DFT results

orthorhombic Pt2Ag5Au5 in Pmmm, no. 47, -1% axial strain in the [010] direction / EAM (force field) / strain energy 0.304 meV per atom / applied uniaxial stress (σ > 0 for tension) -0.600 GPa
orthorhombic HfV2N2 in Immm, no. 71 / HSE06 / heat of formation -1.25 eV per atom
triclinic C42H24N16Se2 in P-1, no. 2 / r2SCAN+D3(BJ) / calculated Eg 0.00 eV
monoclinic Fe4SiGe3 in Cm, no. 8, ferromagnetic configuration / PBEsol / electronic density of states near the Fermi level (within about 0.4 eV) 0.773 states/eV per atom / spin polarization ratio near the Fermi energy -32.39 % / maximum spin magnetic moment on a single atom 1.451 μB
orthorhombic Ti3TaC3 in Cmcm, no. 63, ε_biax = -0.8% in the (010) plane / r2SCAN / electronic density of states near the Fermi level (within about 0.4 eV) 0.335 states/eV per atom / strain energy 2.342 meV per atom / average in-plane stress (tensile positive) -4.147 GPa
MgAg2SiTe4 in I-42m / LDA / conduction-band effective mass 0.09 m0
WPt2Co in Cmcm, at 2 GPa / PBEsol / volume per atom 13.8 A^3/atom
orthorhombic AuAsS in Pca21, no. 29, (001) in-plane biaxial strain of +3%, no out-of-plane cell relaxation / MS-PBEl / calculated smallest direct gap 1.081 eV
monoclinic dibarium trisilicate in C2/m, no. 12 / RPA@r2SCAN / heat of formation -2.99 eV per atom; vs experiment: Ba2Si3O8 (P21/c): formation enthalpy = -4194 kJ/mol, or -3.344 eV/atom (298 K, calorimetry)
orthorhombic FeRuZn6 in Cmcm, no. 63 / r2SCAN / net magnetization 0.00 μB/atom
BaVI4 in P2/m, spins parallel / LDA+U / net magnetization 0.50 μB/atom
HfCr2C2 in R-3m / r2SCAN (remark: doubtful: a missing or small moment may come from starting with too little spin, or none) / heat of formation -0.18 eV per atom
cubic Cu7Cd in Fm-3m, no. 225, +0.75% axial strain in the [001] direction / vdW-DF-cx / calculated Eg 0.00 eV
orthorhombic Sc3In5 in Cmmm, no. 65 / MACE-MPA-0 (machine-learned potential) / G_VRH 27.29 GPa / isotropic Young's modulus in the Voigt–Reuss–Hill (VRH) scheme 70.46 GPa / Voigt-Reuss-Hill Poisson ratio ν_VRH 0.291 / vL (polycrystal) 3.815 km/s / shear sound speed (polycrystalline) 2.071 km/s / elastic Debye temperature θD 241.4 K
trigonal ScInPbCl6 in P312, no. 149, +1.5% axial strain in the [0001] direction / HSE06+BSE / lowest direct exciton binding energy 0.808 eV / optical gap (lowest bright exciton) 3.646 eV / real part of the complex refractive index at 589 nm with excitonic effects 2.188
tetragonal Ti2IrPtNi2Ga2 in P-4m2, no. 115 / SOGGA / electronic density of states near the Fermi level (within about 0.2 eV) 0.853 states/eV per atom
cubic YPt4Ag in F-43m, no. 216 / HSE06 / calculated Eg 0.00 eV
monoclinic Cu13Co2 in C2/m, no. 12 / r2SCAN / net magnetization 0.24 μB/atom
TaWIrPt5 in Amm2 / r2SCAN / elastic Debye temperature θD 310.0 K
tetragonal AgCuAl2S4 in I-42m, no. 121, under an applied pressure of 5 GPa / r2SCAN / volume per atom 18.6 A^3/atom
orthorhombic Hf2TiVO8 in Pmm2, no. 25, under an applied pressure of 1.5 GPa / PBEsol / electronic density of states near the Fermi level (within about 0.4 eV) 0.245 states/eV per atom / spin polarization ratio near the Fermi energy 82.15 % / maximum spin magnetic moment on a single atom 0.901 μB
rhombohedral Cd2Zn3STe4 in R3m, no. 160, under +4.5% shear between [1-100] and [11-20] / HSE06 / average nearest-neighbor distance 2.592 Å / shortest Te–X distance (X in the first shell) 2.634 Å / distance from tellurium to the furthest atom in its first coordination sphere 2.810 Å
monoclinic W3Se3S2Te in Cm, no. 8 / r2SCAN+D3(BJ) / conduction-band effective mass 0.61 m0
cubic NaAg2AlF6 in Fm-3m, no. 225 / PBEsol+D3(BJ) (remark: doubtful) / harmonic mean of the directional hole effective masses 3.589 m0